DFT results

Q: What does DFT (PBE) give for Ge substituting for Al in Cu2GaAlS4 (space group I-4) (1 in 4)?
A: The ΔE_sub is 2.7 eV.

Q: What does DFT (PBEsol) give for the (10-10) surface of ZrTi2N3 (space group P-3m1) (5.3 Å film)?
A: The E_surf is 3.0 J/m2.

Q: What does DFT (PBE) give for a neutral V_W center in a sheet of tungsten(IV) sulfide (WS2) (36-atom cell)?
A: The out-of-plane distance between the outermost atoms is 3.158 Å, the average outward breathing displacement of the defect's nearest neighbours is 0.062 Å and the maximum host-atom displacement is 0.077 Å.

Task: estimate the WC result for the (11-20) surface of BAlNP (space group R3m) (4.7 Å film).
Answer: EA 4.7 eV

Q: What does RPBE give for a (111) film of Ni3Ga (about 8 Å thick)?
A: The calculated bandgap energy is 0.0 eV.

Task: estimate the DFT (PBEsol) result for a neutral V_Cu center (site 3 of 3) in hexagonal SrHfCu10 (space group P6/mmm, hexagonal) (36-atom cell) (remark: doubtful).
Answer: net spin magnetisation per cell 0.003 μ_B and largest on-site spin moment 0.000 μ_B

Task: estimate the r2SCAN+D3(BJ)-ATM result for a neutral V_Zn center (site 1 of 4) in monoclinic MgZn2S3 (space group Cm, monoclinic) (36-atom cell, from the pure elements) (remark: doubtful: it includes the strain energy of another functional's geometry).
Answer: formation energy 4.9 eV

Q: What does DFT (PBE) give for a (110)-oriented surface of tetragonal NiCuAl2 (space group P4/mmm, tetragonal) (6.2 Å film)?
A: The electronic density of states near the Fermi level (within about 0.2 eV) is 0.426 states/eV per atom.

Q: What does DFT (PBEsol) give for a neutral Nb-on-Ta antisite in TaNb3P4 (space group C2) (32-atom cell)?
A: The average outward breathing displacement of the defect's nearest neighbours is 0.000 Å and the maximum host-atom displacement is 0.004 Å.

Task: estimate the PET-OMat-S (machine-learned potential) result for a (11-20)-oriented surface of trigonal Ba2SrSi6 (space group P-3m1, trigonal) (4.0 Å film).
Answer: E_surf 0.6 J/m2

Task: estimate the DFT (PBE) result for Te substituting for As (next to 3 Ga and 1 In) in InGaPAs (space group Cm) (12.5% Te).
Answer: lattice parameter a 13.82 Å, b-axis length 4.174 Å, lattice constant c 7.219 Å, average nearest-neighbor distance at the 4-coordinate dopant site 2.782 Å and change in average atomic volume 2.668 %

Task: estimate the HSE06@PBE result for a sheet of rhombohedral ReAg2Cl6 (space group R-3, rhombohedral) (2 layers).
Answer: largest on-site spin moment 2.159 μ_B

Task: estimate the DFT (PBEsol) result for a Nb_Te center in rhombohedral trinickel tellurate (Ni3TeO6) (space group R3, rhombohedral) (1 in 4).
Answer: net spin magnetisation per cell 6.999 μ_B and largest on-site spin moment 1.445 μ_B

Q: What does r2SCAN+D3(BJ) give for the (001) surface of rock-salt CsCl (space group Fm-3m) (3.5 Å film) (remark: doubtful: it includes the strain energy of another functional's geometry)?
A: The E_surf is 0.2 J/m2.

Q: What does DFT (r2SCAN) give for the (11-20) surface of In2GaPAs2 (space group P3m1) (8.4 Å film)?
A: The ionization potential (IP) is 5.3 eV.

Task: estimate the DFT (r2SCAN) result for a (100)-oriented surface of tetragonal GdPd2P2 (space group I4/mmm, tetragonal) (4.1 Å film).
Answer: magnetic moment per atom 1.4 μ_B/atom

When PbBr2 (orthorhombic, Pnma) is measured, the density is 6.69 g/cm³ (298 K).
Task: estimate the r2SCAN+rVV10 result for orthorhombic lead dibromide (PbBr2) (space group Cmce, orthorhombic).
Answer: lattice parameter a 4.458 Å, b-axis length 7.526 Å, lattice constant c 12.89 Å, crystal density 5.637 g/cm^3, mean nearest-neighbor separation 3.038 Å and average spacing between adjacent layers 6.444 Å

Task: estimate the DFT (r2SCAN) result for an Au_Li center in tetragonal lithium aluminide (LiAl) (space group I41/amd, tetragonal) (under -0.75% of biaxial strain in the (001) plane, 1 in 16).
Answer: electronic density of states near the Fermi level (within about 0.4 eV) 0.156 states/eV per atom

Q: What does r2SCANh give for K2GeAs2 (space group Ibam)?
A: The calculated largest gap near E_F is 1.673 eV and the calculated energy of the lowest unoccupied state relative to the highest occupied state is 1.673 eV.

Q: What does r2SCAN+D4 give for a (11-20)-oriented surface of trigonal BeZn2SSe2 (space group P3m1, trigonal) (3.8 Å film)?
A: The EA is 2.8 eV.

As measured, ZrGeO4 (I41/a) has a bulk modulus of 238 GPa (high-pressure angle-dispersive powder X-ray diffraction).
Q: What does DFT (PBEsol) give for ZrGeO4 (space group P21/c)?
A: The bulk modulus K is 228 GPa.

Q: What does DFT (LDA) give for a (001)-oriented surface of monoclinic Ga2Al2SiO8 (space group C2/m, monoclinic) (22.3 Å film)?
A: The calculated bandgap energy is 1.7 eV.

In experiments on SnSSe (alloy, P-3m1), the band gap is 1.59 eV (nanostructure, diffuse reflectance).
Task: estimate the PBEsol+D3(BJ)+SOC result for a sheet of Janus SnSSe (space group P3m1) (1 layer).
Answer: calculated bandgap energy 0.7 eV

Q: What does DFT (PBE) give for cubic CoIr3 (space group Pm-3m, cubic)?
A: The electronic density of states near the Fermi level (within about 0.4 eV) is 1.353 states/eV per atom.

Task: estimate the DFT (PBEsol) result for the (100) surface of BaScO2I (space group Cmcm) (12.1 Å film).
Answer: EA 4.4 eV

Task: estimate the DFT (r2SCAN) result for a (110)-oriented surface of cubic TaNbTc2 (space group Fm-3m, cubic) (9.0 Å film) (remark: doubtful: it includes the strain energy of another functional's geometry).
Answer: E_surf 3.0 J/m2

Q: What does DFT (PBEsol) give for a (110)-oriented surface of cubic TiCo (space group Pm-3m, cubic) (4.1 Å film) (remark: doubtful)?
A: The electronic density of states near the Fermi level (within about 0.2 eV) is 0.953 states/eV per atom and the largest on-site spin moment is 0.000 μ_B.

Q: What does DFT (PBE) give for a (110)-oriented surface of chalcopyrite CGSe (space group I-42d, tetragonal) (7.9 Å film)?
A: The ionization potential (IP) is 5.1 eV.

Q: What does DFT (PBE) give for the (100) surface of In3PSb2 (space group I-4m2) (6.8 Å film)?
A: The ionization potential (IP) is 4.6 eV.

As measured, SrCu2Sb2 (P4/nmm) has a = 4.516, c = 10.901 Å (CaBe2Ge2-type tetragonal, 300 K, powder XRD).
Q: What does DFT (PBE) give for SrCu2Sb2 (space group P4/nmm)?
A: The lattice parameter a is 4.594 Å, the lattice constant c is 10.89 Å, the crystal density is 6.622 g/cm^3, the mean nearest-neighbor separation is 2.804 Å and the minimum atomic pair distance r_min is 2.583 Å.

Q: What does DFT (PBEsol) give for rhombohedral GST-124 (GeSb2Te4) (space group R-3m, rhombohedral)?
A: The electronic density of states near the Fermi level (within about 0.4 eV) is 0.470 states/eV per atom.

Q: What does DFT (PBE) give for a neutral V_In center (site 1 of 2) in rhombohedral In2GaAlO6 (space group R3, rhombohedral) (40-atom cell)?
A: The calculated largest gap near E_F is 1.759 eV and the calculated energy of the lowest unoccupied state relative to the highest occupied state is 0.000 eV.